[r2SCAN] MgB2O4 [C2/c, monoclinic]: bulk modulus = 71 GPa
[r2SCAN] Na4CaTeI4 [I4/mmm, tetragonal]: bulk modulus = 21 GPa
[r²SCAN+U] MgMn2O4 [I41/amd]: bulk modulus = 145 GPa; vs observed: MgMn2O4 (tetragonal spinel, I41/amd): bulk modulus = 156 GPa (high-pressure synchrotron powder XRD)
[r2SCAN] Ti3Co2NiCuIn [Pmm2]: bulk modulus = 151 GPa
[r²SCAN+U] CaV4O9 [P4/n, tetragonal]: bulk modulus = 65 GPa
[r2SCAN] CaPbSb2O8 [P-1]: bulk modulus = 159 GPa
[r2SCAN] MgB2N2 [R-3m, rhombohedral]: bulk modulus = 259 GPa
[r²SCAN+rVV10] AgInSe2 [P3m1]: bulk modulus = 64 GPa; vs observed: AgInSe2 (chalcopyrite, I-42d): bulk modulus = 42 GPa